Mn (space group Im-3m) by PBE -> D(E) averaged from about 0.2 eV below to about 0.2 eV above EF 2.035 states/eV per atom, mean Fermi velocity ⟨vF⟩ 2.639 10⁵ m/s, largest single-site spin moment (m_max) 0.807 μB; vs experiment: Mn (I-43m): ordered moment 0.6 μB (for Mn)
ordered Si0.5Sn0.5 (space group Imm2), (001)-plane biaxial strain: +2.4% by GFN1-xTB (tight binding) -> strain-induced change in total energy 7.423 meV/atom, ⟨σ∥⟩ (tension positive) 1.820 GPa
fcc tungsten by revTPSS -> atomic volume 16.1 A^3/atom; vs experiment: W (Im-3m): volume 15.85 Å³/atom (diffraction)
InLi (space group P4/mmm) by PBEsol -> wavenumber of the lowest-lying optical phonon at the Brillouin zone centre (negative if imaginary) 296.4 cm^-1
Al2Ga11Cr5 (space group Amm2) by PBE -> largest single-site spin moment (m_max) 2.410 μB
ScRuBi2O6 (space group P4/mmm), pressurized to 8 GPa by HSEsol -> largest single-site spin moment (m_max) 0.761 μB
HfNi3Rb2F12 (space group R-3m) by PBE+U -> a-axis length 7.375 Å, c lattice constant 19.11 Å
Hf3Si3N8 (space group P-6) by PET-OMAD-S+D3(BJ) (machine-learned potential) -> G_Hill 43.25 GPa, E_Hill 117.4 GPa, elastic constant C11 172.9 GPa, elastic constant C12 129.5 GPa, elastic constant C13 73.64 GPa, elastic constant C33 350.5 GPa